Computed values

compound & space group & system & measured & functional & result \\
\hline
LiFeP2O7 & P21 & - & - & r2SCAN+U & ρ$_{calc}$ 3.05 g cm⁻³; energy relative to competing phases -26 meV/atom \\
iron germanide Fe$_{7}$Ge & No. 229 & double counting: fixed, kelvin: 600 & - & r2SCAN+DMFT at 600 K with a fixed double counting & share of the density of states projected onto magnetic ions at the poorer gap edge in dynamical mean-field theory (0 if there is no gap or a wide band sets it) 0.00 % \\
Te$_{2}$Se$_{2}$O$_{3}$ & No. 1 & - & - & r2SCAN+rVV10 & ρ$_{calc}$ 5.47 g cm⁻³; energy relative to competing phases 43 meV/atom; atomisation energy per atom 3.39 eV/atom \\
Cs$_{9}$C$_{2}$N$_{2}$Cl$_{7}$ & No. 8 & - & - & r2SCAN & ρ$_{calc}$ 3.80 g cm⁻³; atomisation energy per atom 3.68 eV/atom \\
manganese ruthenium silicide MnRuSi & No. 189 & - & - & r2SCAN & shear modulus 100 GPa; Young modulus 254 GPa \\
lanthanum rhodium silicide LaRh$_{4}$Si$_{4}$ & No. 87 & (100) surface & - & r2SCAN & specific surface energy 0.82 J/m² \\
Be2AlGe2N5 & P21 & - & - & r2SCAN & ρ$_{calc}$ 4.58 g cm⁻³; energy relative to competing phases 10 meV/atom; atomisation energy per atom 5.22 eV/atom \\
Sn2SbO6 & P-1 & no spin & - & r2SCAN+rVV10 & atomic volume 12.3 Å^3/atom \\
intermetallic YCo & No. 194 & (11-20) surface & - & r2SCAN & WF 3.72 eV \\
RbAgNiF6 & F-43m & (100) surface & - & r2SCAN+U & WF 6.94 eV \\
niobium molybdenum oxide NbMoO$_{4}$ & No. 29 & - & - & r2SCAN+U & magnetization M 0.00 μ_B/atom \\
nickel iridium oxide Ni$_{2}$IrO$_{5}$ & No. 2 & - & - & HSE06 & calculated E$_{g}$ 0.91 eV \\
iodine trifluoride & No. 62 & - & - & derived from diffusion Monte Carlo on cohesion (with LDA's fixed nodes) and from the RPA on formation and cohesion (on r2SCAN's orbitals) & cohesive-energy deficit in the random-phase approximation (RPA) 0.06 eV/atom \\
CoSbO3 & P21/c & - & - & r2SCAN+U+rVV10 & maximum atomic magnetic moment μ$_{max}$ 2.58 μB; saturation magnetization 0.00 T; min(E$_{non}$-FM) − E$_{FM}$ -7 meV per magnetic atom \\
lanthanum aluminum silicide LaAl$_{4}$Si$_{3}$ & No. 147 & - & - & PBEsol & calculated E$_{g}$ 0.00 eV \\
CdMn3Ti2O8 & C2221 & - & - & r2SCAN+U & shear modulus 48 GPa; Young modulus 130 GPa \\
intermetallic YV$_{5}$Co$_{3}$ & No. 51 & - & - & r2SCAN & atomic volume 14.4 Å^3/atom \\
La2MoO6 & P-3 & - & La2MoO6 (I-42m): band gap = 3.65 eV (powder, absorption edge from reflection spectrum) & HSE06 & calculated smallest direct band-gap energy E$_{g}$,dir 3.73 eV; bandgap calculated with spin–orbit coupling (SOC) 3.41 eV \\
intermetallic LaYCo$_{2}$Ru$_{2}$ & No. 115 & (001) surface & - & PBEsol & specific surface energy 1.71 J/m² \\
lithium cadmium gold sulfide LiCd$_{2}$AuS$_{4}$ & No. 65 & - & - & AFQMC on cohesion (with the RPA's size correction) & E$_{coh}$ (AFQMC) 3.01 eV/atom; correlation fraction of the cohesive energy (E$_{coh}$^corr/E$_{coh}$) 51 % \\
intermetallic Ni$_{2}$WAl & No. 2 & - & - & PET-MAD, harmonic, on a structure that the potential relaxed and DFT didn't & minimum optical mode frequency at Γ from a machine-learning force field (MLFF, imaginary modes negative) 9 cm-1; highest zone-centre mode wavenumber from an ML force field neglecting LO/TO splitting 440 cm-1; minimum phonon frequency over cell-doubling q-points with a machine-learned interatomic potential (negative values denote imaginary frequencies) 5 cm-1; frequency of the most unstable phonon mode with a machine-learned interatomic potential (negative, or 0 if all modes are stable) 0 cm-1; highest phonon frequency from a machine-learned interatomic potential 441 cm-1; first moment of the normalised phonon DOS from a machine-learned potential 206 cm-1 \\
zirconium molybdenum nitride Zr$_{3}$MoN$_{5}$ & No. 81 & - & - & r2SCAN & ρ$_{calc}$ 6.43 g cm⁻³; energy relative to competing phases 60 meV/atom; atomisation energy per atom 6.66 eV/atom \\
intermetallic Ru$_{2}$Be$_{17}$ & No. 166 & - & - & r2SCAN & atomic volume 8.6 Å^3/atom \\
Hf$_{3}$C$_{2}$N & No. 164 & (01-12) surface & - & r2SCAN & WF 2.98 eV \\
titanium chromium boride TiCrB$_{4}$ & No. 55 & - & - & r2SCAN & heat of formation -0.60 eV/atom \\
thallium copper titanium sulfide TlCu$_{3}$Ti$_{2}$S$_{5}$ & No. 11 & (010) surface & - & PBEsol & specific surface energy 0.35 J/m² \\
Sn$_{2}$AuSiAs$_{3}$ & No. 1 & - & - & r2SCAN+rVV10 & atomic volume 23.2 Å^3/atom \\
Cr2Nb11O8 & I4/mmm & - & - & PBEsol & heat of formation -1.53 eV/atom \\
sodium niobate & No. 15 & - & NaNbO3 (Pbcm): formation enthalpy = -1315.9 kJ/mol (298 K) & r2SCAN & heat of formation -2.64 eV/atom \\
Bi$_{3}$SbTe$_{6}$ & No. 164 & - & - & r2SCAN+rVV10 & atomic volume 33.5 Å^3/atom \\
CoSrSb$_{2}$S$_{5}$ & No. 19 & - & - & r2SCAN+rVV10 & magnetization M 0.00 μ_B/atom \\
CuCrO4 & Cmcm & - & - & r2SCAN+U & maximum atomic magnetic moment μ$_{max}$ 0.68 μB; saturation magnetization 0.00 T; min(E$_{non}$-FM) − E$_{FM}$ -6.3 meV per magnetic atom \\